Calculated properties

B2 USb, bismuth substituting for antimony (BiSb), 1 in 16; LDA; density of states within about 0.4 eV of the Fermi level: 2.819 states/eV per atom; spin polarisation near the Fermi level: 70.73 %; net spin moment of the cell: 41.14 μB; largest spin moment on one atom: 2.182 μB
cubic TlAt [Fm3̄m], (001) slab, 10.5 Å film; HISS (remark: doubtful: it includes the strain energy of another functional's geometry); surface energy: 0.08 J/m2
orthorhombic ordered Sn₀.₁₂₅Si₀.₈₇₅C [Fmm2]; r²SCAN; formation energy: -0.19 eV/atom
Zr3Ti3C2N4 [Pmm2], Hf substituting for Zr (next to 6 N), 16.7% Hf; r²SCAN; density of states within about 0.4 eV of the Fermi level: 0.331 states/eV per atom
tetragonal MoOCl₄ [I4], fluorine substituting for oxygen (FO), 1 in 4; r²SCAN+D3(BJ); substitution energy: -0.38 eV
Ag5Sn [Cmmm], (010) surface, 12.1 Å film; PBEsol; surface energy: 1.20 J/m2
CrRhAs [P-62m], (10-10) surface, 11.1 Å film; PBEsol (remark: not the ground state); surface energy: 1.62 J/m2
Cd3Hg3S5Se [P1], neutral S interstitial, 36-atom cell; HSE06; calculated widest gap near the Fermi level: 1.281 eV; calculated gap between filled and empty levels: 1.281 eV
Nb5TiC6 [C2/m]; PET-OMat-S (machine-learned potential); lowest optical phonon at the zone centre (negative if imaginary): 119.7 cm⁻¹
tetragonal AuTi₂ [I4/mmm], neutral hydrogen at an interstitial site (Hᵢ), 27-atom cell, Ti-rich; rMS-RPBEl (remark: doubtful: it includes the strain energy of another functional's geometry); formation energy: -0.30 eV
rhombohedral PdPt₂Si₄ [R3̄m], neutral nitrogen at an interstitial site (Nᵢ), 28-atom cell, from the pure elements; r²SCAN; formation energy: 0.83 eV
monoclinic Pb₄O₂SBr₂ [C2/m], (010) slab, 6.1 Å film; HISS; calculated band gap: 2.47 eV
tetragonal CdCu₂SiS₄ [I4̄2m], (100) slab, 10.8 Å film; LDA; calculated band gap: 0.75 eV; vs observed: bulk CdCu2SiS4 (Pmn21): band gap = 2.52 eV (powder, UV/Vis/NIR diffuse reflectance)
tetragonal PdTa [P4/nmm], (100) slab, 9.8 Å film; r²SCAN; mean distance to the nearest neighbour: 2.671 Å; distance between the film's outermost nuclei: 8.224 Å; shortest distance between two atoms: 2.638 Å
orthorhombic In₅N₂PAs₂ [Imm2], (100) slab, 3.9 Å film; HSE06 (remark: doubtful: it includes the strain energy of another functional's geometry); surface energy: 0.45 J/m2
ScZr2Fe [Pnma], (110) surface, 7.7 Å film; r²SCAN; density of states within about 0.2 eV of the Fermi level: 1.041 states/eV per atom
tetragonal ordered AlP₀.₅As₀.₅ [I4̄2d], (110) slab, 7.9 Å film; PBEsol; electron affinity: 4.42 eV
CaMgPd2Si2 [P-3m1], Au substituting for Pd, 1 in 18; HSE06; density of states within about 0.4 eV of the Fermi level: 0.340 states/eV per atom
BaLaSi2 [Cmcm], (100) surface, 9.1 Å film; r²SCAN+rVV10 (remark: doubtful: it includes the strain energy of another functional's geometry); surface energy: 1.08 J/m2
tetragonal TaHfN [P4/nmm], (100) slab, 8.2 Å film; HSE06; density of states within about 0.2 eV of the Fermi level: 0.460 states/eV per atom
Y2GeO5 [C2/c], Se substituting for Ge, 1 in 4; HSE06; calculated widest gap near the Fermi level: 4.880 eV; calculated gap between filled and empty levels: 4.880 eV
monoclinic SiSe₂ [P2₁/c], rhenium substituting for silicon (ReSi) (site 2 of 2), 1 in 8; HSE06+D3(BJ) (remark: doubtful: this method may have relaxed the cell to another structure than the given one); calculated widest gap near the Fermi level: 1.132 eV; calculated gap between filled and empty levels: 1.132 eV; largest spin moment on one atom: 0.580 μB; vs observed: undoped SiSe2 (phase not stated): band gap = 2.4 eV
monoclinic ordered W₀.₆Mo₀.₄S₁.₂Se₀.₈ [Cm], nanosheet, 1 layer; rev-vdW-DF2 (remark: doubtful: it includes the strain energy of another functional's geometry); formation energy: -0.77 eV/atom
tetragonal AgLiSO₄ [I4̄], (100) slab, 7.6 Å film; WC; calculated band gap: 2.87 eV
tetragonal W₅NbTa₂ [P4̄m2], titanium substituting for niobium (TiNb), 1 in 4; r²SCAN+SOC; density of states within about 0.4 eV of the Fermi level: 0.590 states/eV per atom
Ca2In2Bi3 [C2/m]; r²SCAN; density of states within about 0.2 eV of the Fermi level: 0.227 states/eV per atom
Mg4RhNi [P4/mmm], neutral Ni vacancy, 24-atom cell, from the pure elements; MS-PBEl (remark: doubtful: it includes the strain energy of another functional's geometry); formation energy: 0.78 eV
orthorhombic PtYbGe [Pnma], (001) slab, 3.7 Å film; TM; work function: 3.01 eV
tetragonal Pd₂YMg [P4/mmm], neutral magnesium monovacancy (VMg), 32-atom cell; PBEsol; density of states within about 0.4 eV of the Fermi level: 0.416 states/eV per atom
trigonal ordered HfS₀.₂₅Se₁.₂₅Te₀.₅ [P3m1], neutral selenium-on-tellurium antisite (SeTe) (site 1 of 2), 36-atom cell; r²SCAN+D3(BJ); mean outward shift of the defect site's first shell of neighbours: -0.057 Å; largest shift of a host atom: 0.059 Å
monoclinic InKGe₂O₆ [C2/c], (001) slab, 8.2 Å film; HISS; calculated band gap: 3.14 eV
tetragonal Ga₇AuLa₂ [P4̄m2], neutral gallium monovacancy (VGa) (site 1 of 5), 30-atom cell, from the pure elements; r²SCAN; formation energy: 0.79 eV